## tetragonal zinc chloride (ZnCl2) (#136)
an optimally tuned hybrid with spin-orbit coupling results
calculated band gap: 5.98 eV

## BaBeGeO4 (P21/c)
HSE06 results
calculated band gap: 5.88 eV

## monoclinic CsYTiNbO6F (#4)
HSE06 results
calculated band gap: 4.86 eV

## orthorhombic PbIn2O5 (#63)
HSE06 results
calculated band gap: 1.56 eV

## tetragonal thallium chloride (TlCl) (#141)
HSE06 results
calculated band gap: 3.00 eV
measured: TlCl (Pm-3m): band gap 3.2 eV (single crystal, luminescence excitation spectra)

## monoclinic MgZn2BeTe4 (#7)
HSE06 results
calculated band gap: 2.79 eV

## orthorhombic Ba8Sn3Sb4O24 (#65)
HSE06 results
calculated band gap: 1.97 eV

## orthorhombic yttrium hydride oxide (YHO) (#62)
HSE06 results
calculated band gap: 3.97 eV
measured: YHO (fcc): optical gap 3.6 eV (film, direct allowed transitions, approximate value)

## orthorhombic sodium trichloromercurate (NaHgCl3) (#62)
HSE06 results
calculated band gap: 3.90 eV

## monoclinic Zn8Al7GeSiP7S8 (#8)
r2SCANh results
calculated band gap: 1.70 eV

## orthorhombic magnesium carbonate (MgCO3) (#62)
HSE06 results
calculated band gap: 6.73 eV

## monoclinic Mn7Ge3O20 (#8)
r2SCAN results
calculated band gap: 1.70 eV